Crystal & Space group & System & Functional & Remark & Result & experiment \\
\hline
Hf2TiVO8 & Pm & - & PBEsol & - & lattice constant a 6.206 Å; lattice constant b 3.871 Å; lattice constant c 9.134 Å & - \\
InAlN2 & P3m1 & Cd substituting for In (site 3 of 3), 11.1% Cd & PBEsol & - & lattice constant a 3.304 Å; lattice constant c 16.33 Å; mean distance from the doped site to its 4 nearest neighbours 2.190 Å; change in volume per atom -0.377 % & - \\
L12 Pd$_{3}$Sn & - & (1 1 1)-oriented surface, 11.7 Å film & PBE & - & work function 4.69 eV & - \\
tetragonal MgCdGe$_{2}$As$_{4}$ & I$\bar{4}$ & neutral interstitial cadmium, 32-atom cell, from the pure elements & PET-OMAD-S+D3(BJ) (machine-learned potential) & - & defect formation energy 1.25 eV & - \\
anatase TiO2 & I41/amd & - & LDA+U & - & volume 11.4 Å³/atom & volume 11.17 Å³/atom (diffraction) \\
HfNbCN & R3m & (11-20) surface, 6.4 Å film & r²SCAN & - & density of states within about 0.2 eV of the Fermi level 0.432 states/eV per atom & - \\
orthorhombic HfZrN$_{2}$ & Pmmn & - & PET-OMat-S (machine-learned potential) & without LO-TO splitting & top optical phonon 626 cm-1 & - \\
Hf$_{2}$SnS$_{3}$Se$_{3}$ & - & freestanding sheet & PBEsol & - & calculated band gap 0.43 eV & - \\
cubic SrF$_{2}$ & - & (1 1 1)-oriented surface, 13.5 Å film & rev-vdW-DF2 & doubtful: it includes the strain energy of another functional's geometry & surface energy 0.48 J/m2 & surface energy 0.43 J/m² (single crystal, (111) face, cleavage) \\
NiCuAl3 & P3m1 & - & SevenNet-l3i5 (machine-learned potential) & - & shear modulus (Hill average) 47.57 GPa; Young's modulus (Hill average) 126.8 GPa; elastic constant C11 191.5 GPa; elastic constant C12 101.0 GPa; elastic constant C13 80.18 GPa; elastic constant C33 232.3 GPa & - \\
OsSe2 & Pa-3 & - & r²SCAN & - & calculated band gap 0.00 eV & - \\
rhombohedral Li$_{2}$MgAg$_{4}$Zn & R$\bar{3}$m & - & PET-OMAD-S (machine-learned potential) & - & volume 15.7 Å³/atom & - \\
rhombohedral AlSb & R$\bar{3}$m & freestanding sheet, 1 layer & r²SCAN+D3(BJ) & doubtful & work function 4.31 eV & AlSb (zincblende, F-43m): work function 4.86 eV \\
Al3As2Sb & P3m1 & - & PBE & - & bulk modulus 59 GPa & - \\
CdSiCS & P3m1 & (11-20) surface, 10.0 Å film & PBEsol & - & mean distance to the nearest neighbour 2.035 Å; distance between the film's outermost nuclei 9.662 Å; shortest distance between two atoms 1.781 Å & - \\
SrSnP & - & (001) film, about 9 Å thick (on the ordered crystal's own axes), with Pb for the outermost Sn & PBEsol & - & density of states within about 0.2 eV of the Fermi level 0.568 states/eV per atom & - \\
Sc3TaO7 & C2221 & - & PBEsol0 & - & calculated band gap 5.70 eV & - \\
monoclinic CoNiCu & C2/m & (1 0 0)-oriented surface, 18.3 Å film & PBE & - & work function 5.21 eV & - \\
cubic Cs$_{3}$AgCl$_{4}$ & Pm$\bar{3}$m & - & PBEsol & - & energy of formation -1.45 eV/atom & - \\
trigonal Hg$_{2}$SSe & P3m1 & bromine-for-sulfur substitution (site 1 of 2), 1 in 8 & MACE-MPA-0 (machine-learned potential) & - & substitution energy -0.62 eV & - \\
rhombohedral ScInO$_{3}$ & R$\bar{3}$ & - & SevenNet-l3i5+D3(BJ) (machine-learned potential) & - & shear modulus (Hill average) 66.59 GPa; Young's modulus (Hill average) 176.2 GPa; elastic constant C11 276.1 GPa; elastic constant C12 145.2 GPa; elastic constant C13 113.3 GPa; elastic constant C33 217.2 GPa & - \\
orthorhombic NbMo$_{5}$ & Cmmm & (0 1 0)-oriented surface, 20.0 Å film & LDA & - & work function 4.84 eV & - \\
zinc-blende SiC & - & (1 1 0)-oriented surface, 7.8 Å film, hydrogen-capped & PBE0@PBE & - & ionization energy 6.08 eV & - \\
orthorhombic SrBiO$_{2}$Cl & Cmcm & (1 0 0)-oriented surface, 8.5 Å film & PBE+D3(BJ) & - & ionization energy 5.68 eV & - \\